Computed values

Crystal	Symmetry	Case	expt.	Functional	Result
B2 ScAu	-	-	volume = 19.14 Å³/atom (diffraction)	optB88-vdW	volume 19.5 Å³/atom
tetragonal GeO2	-	-	band gap = 4.68 eV (rutile, 10 K, optical absorption)	HSE06 hybrid DFT	calculated min. direct gap 3.558 eV
cubic Na2S	-	(001) biaxial strain, ε = +2%	-	DFT (PBEsol)	modulus of rigidity (Hill average) 17.67 GPa; E_Hill 43.31 GPa; energy relative to the unstrained structure 3.089 meV atom⁻¹; mean in-plane stress σ∥ (positive = tensile) 1.192 GPa; Hill-averaged Poisson ratio 0.226
rock salt BaS	-	0.5 GPa	BaS (Fm-3m) at ambient pressure: static permittivity = 11.3	DFT (PBEsol)	static εr 14.4
zinc blende Si0.5Ge0.5	F-43m	(001) biaxial strain, ε = -2.4%	-	DFT (PBE)	minimum optical phonon frequency ω_min at the Γ point (imaginary modes negative) 409.8 cm^-1
zinc blende AlP	F-43m	(110) biaxial strain, ε = -0.8%	unstrained AlP (zincblende, F-43m): smallest direct gap = 3.62 eV (298 K)	HSE06@PBE	calculated min. direct gap 4.183 eV
antifluorite Rb2S	-	-	volume = 37.31 Å³/atom (diffraction)	DFT (PBEsol)	volume 37.7 Å³/atom
zinc blende ZnS	F-43m	(001) biaxial strain, ε = -1%	unstrained ZnS (zinc blende, F-43m): band gap = 3.7 eV	HSE06 hybrid DFT	calculated band gap 3.50 eV